HSEsol gives the (010) orthorhombic Pd8Ga2Ge surface in Immm (10.5 Å film) (remark: doubtful: it includes the strain energy of another functional's geometry) a surface formation energy of 1.50 J/m^2.
hybrid DFT (HSE06) predicts that cubic LaPo (lanthanum polonide) in Fm-3m has an incompressibility of 53 GPa.
mTASK predicts that a slab model of the (110) surface of BeGeN2 (about 7 Å thick (on the ordered crystal's own axes)) has a theoretical band gap E_g of 2.99 eV.
PET-OMAD-S (machine-learned potential) gives monoclinic Bi5As3Se12 in Pm (remark: doubtful: it relaxed to a cell whose proportions differ from the given one's by over 8%) a cell volume per atom of 26.5 Å³ per atom.
hybrid DFT (HSE06) predicts that a slab model of the (101) surface of Ca2ScPd3 (about 10 Å thick (on the ordered crystal's own axes), with Li for the outermost Ca) has an electronic DOS in a window of about ±0.2 eV centered on the Fermi energy of 0.399 states/eV per atom.
MACE-MPA-0 (machine-learned potential) predicts that tetragonal Ca3MgIn4 in P4/mmm has an elastic stiffness c44 of 25.34 GPa, a Voigt-Reuss-Hill Poisson ratio ν_VRH of 0.276, a polycrystalline longitudinal sound velocity of 3.458 km/s, a polycrystalline transverse sound velocity of 1.922 km/s and a Debye temperature derived from elastic moduli of 210.8 K.
DFT (r2SCAN) gives the (110) tetragonal Ru2Al3 surface in I4/mmm (6.5 Å film) a mean nearest-neighbor separation of 2.526 Å, a slab thickness between the outermost nuclei of 4.510 Å and a minimum distance between any two atoms of 2.487 Å.
hybrid DFT (HSE06) gives C_N (site 3 of 3) in tetragonal SrCaTi2N4 in P4mm (1 in 16) a theoretical width of the largest electronic gap close to E_F of 1.550 eV and a theoretical ε(lowest unoccupied) − ε(highest occupied) of 0.000 eV.
HLE17 gives neutral H_i in monoclinic FeIr2 in P2_1/m (24-atom cell) an electronic DOS in a window of about ±0.4 eV centered on the Fermi energy of 0.891 states/eV per atom, a spin polarization near E_F of 0.41 %, a net spin magnetization integrated over the cell of 0.188 μ_B and a largest single-site spin moment (m_max) of 3.084 μ_B.
DFT (LDA) gives In_Sn in tetragonal ZnSnBi2 in I-42d (1 in 8) an electronic DOS in a window of about ±0.4 eV centered on the Fermi energy of 0.190 states/eV per atom.
DFT (LDA) predicts that Li_Ge (site 2 of 3) in trigonal SnGeSe2 in P3m1 (1 in 9) has a theoretical width of the largest electronic gap close to E_F of 0.247 eV and a theoretical ε(lowest unoccupied) − ε(highest occupied) of 0.000 eV.
DFT (r2SCAN) gives the (001) surface of V3Cu2 in I4/mmm (13.7 Å film) an E_vac − E_F of 4.60 eV.
PBE0-1/3 gives O substituting for F in BaPbF6 in R-3m (8.33% O) a theoretical width of the largest electronic gap close to E_F of 5.927 eV, a theoretical ε(lowest unoccupied) − ε(highest occupied) of 5.927 eV, a net spin magnetization integrated over the cell of 1 μ_B and a largest single-site spin moment (m_max) of 0.918 μ_B.
DFT (r2SCAN) predicts that monoclinic TaNb5Te8 in Pm has a cell volume per atom of 26.4 Å³ per atom.
PET-OMAD-S (machine-learned potential) predicts that B1 niobium monocarbide has a cell volume per atom of 11.0 Å³ per atom. In experiments on NbC (Fm-3m), the volume is 11.16 Å³/atom (diffraction).
hybrid DFT (HSE06) predicts that neutral V_In (site 1 of 2) in tetragonal CrAu12In3 in P4/mmm (32-atom cell) (remark: doubtful) has a net spin magnetization integrated over the cell of 8.963 μ_B.